Calculations on NbV2B6 (space group R-3m) with MS2 yield a density of states within about 0.4 eV of the Fermi level of 0.403 states/eV per atom.

With PBE0, we obtain for YSc2InN4 (space group Cmmm) a calculated band gap of 2.54 eV.

With PBE, we obtain for CoCuAl2 (space group Fm-3m) a density of states within about 0.2 eV of the Fermi level of 0.534 states/eV per atom, a mean Fermi velocity of 5.393 10⁵ m/s, a shear modulus (Hill average) of 63.51 GPa, a Young's modulus (Hill average) of 166.8 GPa, an elastic constant C11 of 185.3 GPa and an elastic constant C12 of 130.7 GPa.

With PBE, we obtain for antifluorite potassium telluride (+1% biaxial strain in the (001) plane) an energy relative to the unstrained cell of 0.727 meV/atom and a mean in-plane stress, positive in tension of 0.245 GPa.

With rev-vdW-DF2, we obtain for AgBiTe2 (space group R-3m) a volume of 30.3 Å³ per atom. When AgBiTe2 (P-3m1) is measured, the volume is 29.89 Å³/atom (diffraction).

Calculations on strontium nitride hydride (Sr2NH) (space group R-3m) with PET-OMAD-S (machine-learned potential) yield a volume of 19.1 Å³ per atom.

Calculations on B2 LiMg with PBEsol yield a bulk modulus of 27 GPa.

Calculations on beta-cobalt aluminide with PBEsol yield a density of states within about 0.2 eV of the Fermi level of 0.409 states/eV per atom, a mean Fermi velocity of 3.253 10⁵ m/s, a shear modulus (Hill average) of 119.9 GPa, a Young's modulus (Hill average) of 298.8 GPa, an elastic constant C11 of 304.9 GPa and an elastic constant C12 of 141.4 GPa. When it is measured, the Young's modulus is 294 GPa (B2).